BEEF-vdW run on LaPd2As2 [I4/mmm] finished: longitudinal speed of sound = 4.17 km/s, transverse speed of sound = 2.06 km/s, Debye temperature = 252 K [experiment: Debye temperature = 261 K (calorimetric, low-temperature specific heat)]
PBE+D3 run on Y-211 (BaY₂CuO₅) finished: static dielectric constant = 20.9 [experiment: static permittivity = 9.4 (ceramic, at 12 GHz)]
optB86b-vdW run on orthorhombic LuNiC₂ (lutetium nickel carbide) [#38] finished: lattice constant a = 3.435 Å, lattice constant b = 4.473 Å, lattice constant c = 5.938 Å [experiment: a = 3.45, b = 4.479, c = 5.986 Å (295 K, powder X-ray diffraction, on the paper's own axes)]
rVV10 run on α-Zn₂SiO₄ finished: formation energy = -2.15 eV per atom [experiment: formation enthalpy = -1636.8 kJ/mol (phenakite type)]
optB86b-vdW run on cubic perovskite KTaO₃ (remark: without LO-TO splitting) finished: highest zone-center phonon frequency = 528 cm⁻¹ [experiment: highest zone-centre phonon = 543 cm⁻¹ (powder, 300 K, infrared reflectivity)]
BEEF-vdW run on monoclinic InCl₃ (indium chloride) [#12] finished: volume = 29.3 Å³ per atom
r2SCANh run on SrSn2Se4 [Fdd2] (remark: it relaxed far from the starting structure) finished: calculated least direct gap = 2.15 eV
r2SCAN+D3 run on antifluorite Na₂Te finished: volume = 31.2 Å³ per atom [experiment: volume = 32.42 Å³/atom (diffraction)]
r2SCAN0 run on pyrochlore Sn₂Ta₂O₇, with r2SCAN cell and atomic positions finished: calculated least direct gap = 3.30 eV
r2SCAN-L run on orthorhombic Cs₂Sb (cesium antimonide) [#62] finished: lattice constant a = 16.451 Å, lattice constant b = 6.440 Å, lattice constant c = 11.207 Å [experiment: a = 15.985, b = 6.319, c = 10.995 Å (diffraction, on the paper's own axes)]
DFT-LDA run on tetragonal TlCuSe₂ (thallium copper selenide) [#122] finished: lattice constant a = 5.778 Å, lattice constant c = 11.623 Å [experiment: a = 5.844, c = 11.65 Å (chalcopyrite, 298 K, low-temperature form)]
vdW-DF-cx run on Ge finished: volume = 22.9 Å³ per atom [experiment: volume = 22.64 Å³/atom (298 K, diffraction)]